At the r2SCAN+U level, IrMnNa2O6 in C2/m shows a magnetic moment of 0.00 μB/atom.
According to AFQMC on the volume (with the RPA's size correction and r2SCAN's curve), GaAlO3 in R3c has an AFQMC atomic volume of 9.11 Å³/atom and an AFQMC bulk modulus of 243 GPa.
According to DFT (PBE), CoSeS in P2_13 has a magnetic moment of 0.31 μB/atom.
At the r2SCAN+U+rVV10 level, Mn2OHF3 in Pm shows a magnetic moment of 0.00 μB/atom.
According to DFT (PBE), BaCsCl3 in P2_13 has a crystallographic density D_x of 2.85 g/cm^3, an energy above the convex hull of competing phases of 42 meV per atom and an E_coh per atom of 3.72 eV per atom.
According to r2SCAN meta-GGA, Li4BaS3 in I-42m has a V/N of 21.4 Å³/atom.
According to HSE06 hybrid DFT, BaLiTeF in P4/nmm has a computed E_g (direct) of 3.38 eV, a crystallographic density D_x of 4.88 g/cm^3 and an energy above the convex hull of competing phases of 56 meV per atom.
In the lab, YOF (R-3m) shows a volume of 13.10 Å³/atom (diffraction). According to r2SCAN meta-GGA, tetragonal YOF in P4/nmm has a V/N of 13.3 Å³/atom.
At the DFT (PBE) level, 9R perovskite BaSiO3 shows a V/N of 12.1 Å³/atom.
According to r2SCAN+rVV10, Pb2Rb2Se3 in I2_13 has a crystallographic density D_x of 5.08 g/cm^3 and an E_coh per atom of 3.17 eV per atom.
According to r2SCAN meta-GGA, BaPt4Se6 in C2/m has an E_f of -0.77 eV per atom.
According to r2SCAN meta-GGA, Al3O3N in Ima2 has an E_f of -2.76 eV per atom.